Calculated properties

Q: What does HSE06 give for VO(SeO3) in No. 14?
A: The theoretical least direct gap is 3.84 eV, the density is 3.98 g/cm³ and the energy above competing phases is 0 meV/atom.

Q: What does HSE06 give for CaInBr3 in No. 63?
A: The theoretical least direct gap is 4.03 eV.

Task: estimate the HSE06 result for Cs2Mg(SeO4)2·6H2O in No. 14.
Answer: theoretical least direct gap 6.19 eV and theoretical band gap with spin-orbit coupling 6.18 eV

Q: What does HSE06 give for BaGd2O4 in No. 62?
A: The theoretical least direct gap is 4.68 eV and the theoretical band gap with spin-orbit coupling is 4.66 eV.

Q: What does HSE06 give for CsCuSe4 in No. 19?
A: The theoretical least direct gap is 2.05 eV and the theoretical band gap with spin-orbit coupling is 1.98 eV.

Task: estimate the HSE06 result for Sr5Ti2N6 in P-1.
Answer: theoretical least direct gap 2.74 eV, theoretical band gap with spin-orbit coupling 2.43 eV, density 4.52 g/cm³ and energy above competing phases -16 meV/atom

Q: What does HSE06 give for monoclinic RbTaO3?
A: The theoretical least direct gap is 5.25 eV and the theoretical band gap with spin-orbit coupling is 5.13 eV.

Task: estimate the HSE06 result for pyrite-type MgTe2.
Answer: theoretical least direct gap 1.89 eV and theoretical band gap with spin-orbit coupling 1.78 eV

Q: What does HSE06 give for Mg2SeS in No. 166?
A: The theoretical least direct gap is 3.71 eV.

Q: What does HSE06+D3 give for AgInTeSe in No. 24?
A: The theoretical least direct gap is 1.04 eV, the theoretical band gap with spin-orbit coupling is 0.86 eV, the density is 6.04 g/cm³ and the energy above competing phases is 18 meV/atom.

Task: estimate the HSE06 result for SnGeO4 in No. 65.
Answer: theoretical least direct gap 3.01 eV and theoretical band gap with spin-orbit coupling 3.01 eV

Q: What does HSE06 give for RbZnBr3 in No. 15?
A: The theoretical least direct gap is 4.29 eV.

Task: estimate the HSE06 result for ZnBeSi2N4 in No. 4.
Answer: theoretical least direct gap 6.04 eV, density 4.16 g/cm³ and energy above competing phases 43 meV/atom

Task: estimate the HSE06 result for Sr2Al2O5 in No. 46.
Answer: theoretical least direct gap 4.57 eV

Q: What does HSE06 give for CuIn3P2Te2 in No. 115?
A: The theoretical least direct gap is 0.79 eV, the theoretical band gap with spin-orbit coupling is 0.63 eV, the density is 5.38 g/cm³ and the energy above competing phases is 14 meV/atom.

Task: estimate the r2SCAN result for Sr3InCrO6 in No. 167.
Answer: theoretical least direct gap 2.36 eV

Task: estimate the HSE06 result for TaMoO5 in No. 15.
Answer: theoretical least direct gap 1.96 eV

Q: What does HSE06 give for MgZnSe2 in P-4m2?
A: The theoretical least direct gap is 2.94 eV and the theoretical band gap with spin-orbit coupling is 2.80 eV.

In experiments on Mn4Ta2O9 (P-3c1), the band gap is 3.5 eV (powder, UV-vis diffuse reflectance).
Q: What does r2SCAN+U give for Mn4Ta2O9 in No. 165?
A: The theoretical least direct gap is 3.14 eV.

Task: estimate the r2SCANh result for Sr2AgO3 in No. 71.
Answer: theoretical least direct gap 0.90 eV, theoretical band gap with spin-orbit coupling 0.74 eV, density 5.89 g/cm³ and energy above competing phases -8 meV/atom

Q: What does HSE06 give for Ag2GeTeS2 in No. 44?
A: The theoretical least direct gap is 0.98 eV.

Task: estimate the HSE06 result for Ba3Ag2S4 in C2/m.
Answer: theoretical least direct gap 2.69 eV

Task: estimate the HSE06 result for Mg3MoO6 in R3.
Answer: theoretical least direct gap 4.02 eV and theoretical band gap with spin-orbit coupling 3.83 eV

Q: What does HSEsol give for MgHgSi2As4 in No. 82?
A: The theoretical least direct gap is 1.57 eV, the density is 5.22 g/cm³ and the energy above competing phases is -2 meV/atom.